[r2SCAN] FeMoCr2 in R-3m, #166 (remark: doubtful): electronic density of states near the Fermi level (within about 0.4 eV) = 0.884 states/eV per atom, maximum local spin moment = 2.641 μB
[PBEsol] rock-salt ZnO in Fm-3m, #225, +1.8% shear, axes [110] and [001] (remark: without LO-TO splitting): highest optical phonon frequency at Γ = 240 cm^-1; vs measured: unstrained ZnO (P63mc): highest zone-centre phonon 551.7 cm⁻¹ (single crystal, 10 K, inelastic neutron scattering)
[PBEsol] Cu2Al2Te2SeS in P1: bulk modulus = 68 GPa
[PBEsol] InAlN2 in P-4m2: calculated bandgap energy = 1.09 eV; vs measured: Al0.5In0.5N (alloy, wurtzite, P63mc): optical gap 2.56 eV (film, sputtered on sapphire, degenerate n-type 10^20-10^21 cm-3, Burstein-Moss shifted)
[r2SCAN] W2TaTi2N5 in P3m1, #156: heat of formation = -1.04 eV atom⁻¹
[optB86b-vdW] TaNb3AsBi3 in Pmm2, #25, ε_[010] = -1.2%, uniaxial: electronic density of states near the Fermi level (within about 0.2 eV) = 0.292 states/eV per atom
[HSE06] Pd3Se2 in R32, #155: electronic density of states near the Fermi level (within about 0.4 eV) = 0.289 states/eV per atom, maximum phonon frequency at Γ (simulation cell) = 219.5 cm^-1
[rev-vdW-DF2] TiMo2Si3 in Amm2, #38, uniaxially strained by +1.5% along [010], zero transverse strain: electronic density of states near the Fermi level (within about 0.2 eV) = 0.173 states/eV per atom, strain energy = 3.380 meV atom⁻¹, uniaxial tensile stress (negative in compression) = 4.995 GPa